Computed values

Compound, Symmetry, System, Method, Remark, Result, measured
In3Ga2P5, I-4m2, -, HSE06, -, theoretical smallest valence-to-conduction band gap at the same k-point 1.666 eV, -
SnSi3, R3m, -, QSGW, -, theoretical smallest valence-to-conduction band gap at the same k-point 1.182 eV, -
LiScPtSn, F-43m, -, HSEsol, -, theoretical smallest valence-to-conduction band gap at the same k-point 1.757 eV, -
K4GaBr5, I4, -, HSE06, -, theoretical smallest valence-to-conduction band gap at the same k-point 4.340 eV, -
Cu3AsSe4, I-42m, "+1.6% uniaxial strain along [001], other dimensions held", HISS, doubtful, theoretical smallest valence-to-conduction band gap at the same k-point 0.940 eV, unstrained Cu3AsSe4 (I-42m): band gap = 0.88 eV (298 K)
ScSeF, P63/mmc, -, SCAN, -, theoretical smallest valence-to-conduction band gap at the same k-point 1.416 eV, -
chalcopyrite magnesium silicon nitride, -, -, LDA, -, theoretical smallest valence-to-conduction band gap at the same k-point 3.584 eV, "MgSiN2 (Pna21): smallest direct gap = 6.35 eV (film, optical transmittance)"
MgBiO3, R-3, +1% equibiaxial strain in (10-10), HSE06, -, theoretical smallest valence-to-conduction band gap at the same k-point 2.263 eV; E_strain 2.129 meV per atom; mean biaxial stress (tension positive) 2.542 GPa, -
GaAl2N3, I-4m2, at 3 GPa, r2SCAN, -, theoretical smallest valence-to-conduction band gap at the same k-point 3.902 eV, "GaAl2N3 (alloy, P63mc): band gap = 4.87 eV (film, optical transmittance and reflectance)"
LaF2I, R-3m, -, DD-RSH-CAM, -, theoretical smallest valence-to-conduction band gap at the same k-point 6.106 eV, -
HgTe, P3221, +2.4% shear strain between [11-20] and [0001], r2SCAN0, -, theoretical smallest valence-to-conduction band gap at the same k-point 2.200 eV, "unstrained HgTe (zincblende, F-43m): band gap = 0.0 eV (298 K, zero-gap, direct)"
β-platinum(IV) oxide, -, uniaxial strain ∥ [001]: -1.5%, HSE06, -, theoretical smallest valence-to-conduction band gap at the same k-point 2.182 eV; E_strain 3.501 meV per atom; σ_uniaxial (tensile > 0) -6.735 GPa, -